h-boron nitride, ε_[1-100] = +0.8%, uniaxial by rev-vdW-DF2 -> volume 9.0 Å³/atom; vs lab value: unstrained BN (P63/mmc): volume = 9.04 Å³/atom (diffraction)
Ag<sub>5</sub>CuSn<sub>2</sub> (Pmm2), -3% (100) biaxial strain by DFT (PBE) -> volume 18.2 Å³/atom
LaCoCu (Pnma) by DFT (PBE) -> volume 18.4 Å³/atom
Ni8CO (P4/mmm) by DFT (PBEsol) -> volume 10.1 Å³/atom
GeBiInSe<sub>4</sub> (I-4m2), at a pressure of 2 GPa by PET-OMAD-S (machine-learned potential) -> volume 24.8 Å³/atom
β-AlGaO3 (C2/m) by MACE-MPA-0+D3(BJ) (machine-learned potential) -> volume 10.0 Å³/atom
CuInSn (I4mm) by DFT (r2SCAN) -> volume 20.8 Å³/atom
LiMgIn<sub>2</sub> (F-43m), at a pressure of 3 GPa by DFT (PBEsol) -> volume 20.5 Å³/atom